Calculated properties

Formula & Symmetry & System & Theory & Remark & Total magnetic moment per atom [μB per atom] & measured \\
\hline
MnPdNi$_2$ & P4mm & - & PBE & - & 1.34 & - \\
MnPS$_3$ & C2/m & +3% biaxial strain in the (001) plane & rSCAN & - & 0.00 & - \\
CrSb2 & Pnnm & - & TPSS & not the ground state & 0.67 & CrSb2 (I4/mcm): saturation moment per atom = 0.4 μB (saturation moment) \\
Sr$_3$ZrMoO$_7$ & I4mm & - & WC & - & 0.07 & - \\
EuNbF7 & P21/m & - & PBE+U & - & 0.78 & - \\
CuFeCoAu & Pmm2 & - & PBE & - & 1.16 & - \\
Mn$_3$CdO$_6$ & Cmmm & - & r2SCAN & - & 1.01 & - \\
CoRh$_2$O$_4$ & Fd$\bar{3}$m & at 6 GPa & PW91 & - & 0.43 & - \\
Na$_3$Mn$_2$O$_4$ & Fddd & - & r2SCAN & - & 1.00 & - \\
Nb$_2$TiRuO$_8$ & P2/m & - & LDA & - & 0.03 & - \\
CsLiCoF$_4$ & P4/mmm & - & HSEsol & not the ground state & 0.43 & - \\
Fe2Co3Ni3 & Pmmm & -1.2% uniaxial strain along [100] & PBE & - & 1.49 & - \\
SrRuO3 & I4/mcm & -2.4% biaxial strain in the (100) plane, other dimensions held & PBEsol & - & 0.32 & unstrained SrRuO3 (orthorhombic distorted perovskite (GdFeO3 type), Pnma): saturation moment per atom = 0.28 μB (high-field magnetization) \\
InCrO3 & Pna21 & +2.4% biaxial strain in the (100) plane, other dimensions held & PBE & - & 0.60 & - \\
MnFeB$_8$ & P2/m & - & rev-vdW-DF2 & - & 0.04 & - \\
AgV$_2$Sb$_3$ & P$\bar{4}$m2 & - & PBE & - & 0.30 & - \\
CsGd$_2$Ag$_3$Te$_5$ & Cmcm & - & PBE+U & - & 0.00 & - \\
Li$_6$MnO$_4$ & P6$_3$mc & - & r2SCAN & - & 0.45 & - \\
CuCo$_3$ & Cmmm & - & PBE & - & 1.24 & - \\
B2 CoFe & - & at 5 GPa & PBEsol & - & 2.24 & CoFe (ordered CsCl type, Pm-3m) at ambient pressure: saturation moment per atom = 2.5 μB (298 K, atomically ordered, approximate value) \\
Co$_5$Cu$_3$ & Fmm2 & - & revPBE & - & 1.03 & - \\
MnBr$_2$ & C2/m & at 1 GPa & PBE & - & 0.00 & - \\
Ni2V3SbO8 & C2 & - & PBE+U & - & 0.00 & - \\
MnSeTe & P21/c & -1.2% uniaxial strain along [001] & PBEsol & - & 0.30 & - \\
CdVO$_3$ & P4mm & - & PBE & - & 0.15 & CdVO3 (Pnma): net moment = 0.2 μB/atom (roughly, at 2 K, by SQUID magnetometry, on a polycrystal) \\
CuCoAl$_2$ & P4/mmm & on the lattice of TiCoAl2 & PBEsol & doubtful & 0.05 & - \\
Fe$_3$PtNi$_4$ & P4/mmm & - & PBEsol & - & 1.41 & - \\
CuMnP$_2$O$_7$ & P2$_1$ & - & PBE+U & - & 0.36 & - \\
GdTlSeTe & R3m & - & PBE & - & 1.75 & - \\
Fe$_5$Co$_2$Pt$_3$ & P4/mmm & on the lattice of Fe5Co2Ni3 & PBE & - & 1.57 & - \\
Na$_4$RuIrO$_6$ & C2 & - & PBEsol & - & 0.25 & - \\
MnFeGe$_2$ & P2$_1$ & -1.6% uniaxial strain along [100] & r2SCAN & - & 1.07 & - \\